[PET-MAD-S 1.6 (machine-learned potential)] F6InNaZr (P312, No. 149): elastic constant C44 = 8.71 GPa, Poisson's ratio (Hill average) = 0.365, longitudinal speed of sound in a polycrystal = 3.255 km/s, transverse speed of sound in a polycrystal = 1.502 km/s, elastic Debye temperature = 190.2 K
[HISS] MgPd3Ti2 (P4/mmm, No. 123), constrained to the MgSc2Pd3 lattice (remark: doubtful: the cell isn't fully relaxed): net moment = 0.4 μB per atom
[PET-OMAD-S (machine-learned potential)] SrCaZnAs2 (Cmc21), +0.8% biaxial strain in the (100) plane: lowest optical phonon at the zone centre (negative if imaginary) = 76.85 cm⁻¹
[GGA-PBEsol] S2Sc2Se (Immm, No. 71): bulk modulus = 59 GPa
[GFN1-xTB (tight binding)] hexagonal BN, under biaxial strain of +1.2% in the (0001) plane: volume = 10 Å³ per atom [experiment: unstrained BN (P63/mmc): volume 9.04 Å³/atom (diffraction)]
[MACE-MPA-0 (machine-learned potential)] Cd3HgSe6Zn2 (P1, No. 1): volume = 28 Å³ per atom
[r2SCAN+rVV10] Al3Ni2V (P4/mmm, No. 123) (remark: doubtful: it includes the strain energy of another functional's geometry): energy of formation = -0.6 eV per atom
[LAK] Cd2Mg2SSe3 (P3m1, No. 156): volume = 28 Å³ per atom
[r2SCAN+rVV10] InMg9Si2 (P4/mmm, No. 123): density of states within about 0.4 eV of the Fermi level = 0.340 states/eV per atom
[PET-OMAD-S+D3(BJ) (machine-learned potential)] GeSb4SiZn2 (I-4, No. 82): elastic constant C44 = 37.27 GPa, Poisson's ratio (Hill average) = 0.293, longitudinal speed of sound in a polycrystal = 4.096 km/s, transverse speed of sound in a polycrystal = 2.216 km/s, elastic Debye temperature = 246.7 K
[GGA-PBEsol] BiLaNa2S2Se2 (P2/m, No. 10) (remark: doubtful): mean electron mass = 0.38 electron masses
[HSE] Pt2Ta (Cmcm, No. 63): volume = 16 Å³ per atom [experiment: volume 15.90 Å³/atom (diffraction)]
[GGA-PBEsol] CuAgZnTiS4 (I-4): lowest optical phonon at the zone centre (negative if imaginary) = 53.19 cm⁻¹
[HSE] BCo (Pnma, No. 62), +4.5% [001]/[010] shear strain: calculated band gap = 0.0 eV [experiment: unstrained BCo (Pnma): band gap 0 eV (a metal, no gap)]
[r²SCAN] FH3K2Mg (Immm, No. 71): static permittivity = 7
[HSE] RhCuAl2 (Fm-3m): lowest optical phonon at the zone centre (negative if imaginary) = 132.3 cm⁻¹
[r2SCAN+rVV10] Zr2CuAl2 (P4/mbm): density of states within about 0.2 eV of the Fermi level = 0.442 states/eV per atom
[MGGAC] CdF4Rb2 (I4/mmm, No. 139): calculated smallest direct gap = 6.127 eV
[HSE] AlGaNP (Cc, No. 9): volume = 15 Å³ per atom
[PET-OMat-S (machine-learned potential)] SiTi3 (I4/mmm, No. 139): lowest optical phonon at the zone centre (negative if imaginary) = 156.7 cm⁻¹
[r2SCAN+D3(BJ)] Sn2TiS2Se4 (P-3m1), +1.5% biaxial strain in the (0001) plane: strain normal to the (0001) plane = -1.050 %
[DD-RSH-CAM+SOC] LaO4Ta (P2/c, No. 13): calculated smallest direct gap = 7.128 eV
[GGA-PBEsol] InGa3AlP5 (Imm2): mean electron mass = 0.27 electron masses
[GGA-PBEsol] Tl2SCl6 (Immm), on the lattice of K2SCl6: calculated smallest direct gap = 2.249 eV
[rev-vdW-DF2] CSi (P-6m2, No. 187), under an applied pressure of 3 GPa: volume = 13 Å³ per atom [experiment: CSi (R3m) at ambient pressure: volume 10.33 Å³/atom (diffraction)]
[PBEsol+D3] CsKTe (F-43m, No. 216) (remark: doubtful): hole mass (harmonic mean over directions) = 2.593 m_e
[WC] Ga3Ti2Zn (R-3m, No. 166), constrained to the Zr2ZnGa3 lattice: density of states within about 0.2 eV of the Fermi level = 0.679 states/eV per atom
[r²SCAN] Nb4Ta3 (I4/mmm, No. 139), under biaxial strain of -1.6% in the (001) plane: density of states within about 0.2 eV of the Fermi level = 1.396 states/eV per atom, energy relative to the unstrained cell = 6.415 meV/atom, mean in-plane stress, positive in tension = -3.705 GPa
[N12] Ge5Sn (Imm2, No. 44): density of states within about 0.2 eV of the Fermi level = 0.030 states/eV per atom
[PET-OMat-S (machine-learned potential)] Ge3Si (P-3m1, No. 164): mean lattice thermal conductivity at 300 K = 34.53 W/(m K), lattice thermal conductivity across the c axis at 300 K = 38.86 W/(m K), lattice thermal conductivity along the c axis at 300 K = 25.87 W/(m K), mean lattice thermal conductivity at 300 K with a single isotope of each element = 38.26 W/(m K)
[r²SCAN] Rh7Sn (Fm-3m, No. 225): volume = 14 Å³ per atom
[WC] MnNb10Re (I4/mmm, No. 139): density of states within about 0.4 eV of the Fermi level = 0.981 states/eV per atom